First-principles data

Calculations on an isolated sheet of Janus SnSSe (4 monolayers) with r2SCAN+D3(BJ) yield a calculated electronic band gap of 0.7 eV. In experiments on SnSSe (alloy, P-3m1), the band gap is 1.59 eV (nanostructure, diffuse reflectance). With PBE+D3, we obtain for an isolated sheet of indium tribromide (InBr3) a calculated electronic band gap of 2.8 eV.